First-principles data

When B2 nickel monoaluminide (Pm-3m) is calculated with revPBE, the volume is 12.3 Å³ per atom. Experimentally, NiAl (Pm-3m) has a volume of 11.96 Å³/atom (diffraction).
We ran optB86b-vdW on a neutral platinum monovacancy (V_{Pt}) (site 1 of 3) in ZrPt3Si4 (Pm) (calculated in a cell of 32 atoms) and found that its density of states within about 0.4 eV of the Fermi level is 0.389 states/eV per atom.